* tetragonal CaGeN (P4/nmm), under uniaxial strain of +3% in the [001] direction: HISS computed Eg 0.00 eV
* monoclinic LaHfN2I (P2_1/m), at 2 gigapascals: HSE06 hybrid DFT volume 22.7 A^3/atom
* isoferroplatinum (FePt3): MVS (remark: not the ground state) magnetic moment per atom 1.27 μ_B/atom; vs experimental value: FePt3 (disordered fcc, Fm-3m): saturation moment per atom 1 μB (disordered by cold working, low temperature)
* monoclinic Al3P2As (Cm): HSE06 hybrid DFT computed minimum vertical band gap 2.274 eV, hole effective mass (harmonic mean over directions) 0.348 m_0
* orthorhombic ordered In0.75Ga0.25P (Pmm2), same cell size and shape as In3GaAs4: HSE06 hybrid DFT computed minimum vertical band gap 0.900 eV; vs experimental value: In0.75Ga0.25P (P63mc): band gap 1.6 eV (nanostructure, 10 K, photoluminescence assigned to band-to-band emission)
* CaCdGa3 (I-4m2): HSE12 computed Eg 0.00 eV
* AgCu2Cl4 (I-4): r2SCAN meta-GGA enthalpy of formation -0.66 eV atom⁻¹
* trigonal ordered MoS0.75Se0.25Te (P3m1): rVV10 bulk modulus 45 GPa
* rutile titanium dioxide (P4_2/mnm): SCAN volume 10.4 A^3/atom; vs experimental value: volume 10.38 Å³/atom (diffraction)
* orthorhombic ordered AlP0.25As0.75 (Pmm2), under uniaxial strain of -3% in the [001] direction: DFT-LDA strain-induced change in total energy 4.545 meV per atom, σ (uniaxial, tension positive) -2.121 GPa
* monoclinic Ga2S2Te (Cc): DFT (PBEsol) hole effective mass (harmonic mean over directions) 0.549 m_0, arithmetic mean of the Voigt and Reuss shear moduli 17.83 GPa, Hill-averaged Young's modulus 44.10 GPa, VRH Poisson's ratio 0.237, speed of sound (longitudinal, polycrystalline) 3.438 km s⁻¹
* tetragonal YCuGa5 (P4/mmm): SevenNet-l3i5 (machine-learned potential) volume 18.2 A^3/atom
* tetragonal Hf2Nb2NiPd (P4mm): WC (remark: doubtful: it includes the strain energy of another functional's geometry) ΔE_mix vs. P4/nmm HfNbPd and P4/nmm HfNbNi 8.440 meV per atom
* hexagonal CaMgSn (P6_3mc): PET-OMAD-S (machine-learned potential) (remark: without LO-TO splitting) highest phonon wavenumber at q = 0 (without LO–TO splitting) 253 cm-1
* C4BiSbO6 (Cm): DFT-LDA (remark: doubtful: it includes the strain energy of another functional's geometry) ΔE_mix vs. C2/m C2BiO3 and C2/m C2SbO3 1.949 meV per atom
* trigonal CaPr2S3 (P-3m1): HSE06 hybrid DFT N(E) within ~0.2 eV of EF 0.313 states/eV per atom, spin polarisation of the electronic states near the Fermi level 24.66 %, maximum local spin moment 2.015 Bohr magnetons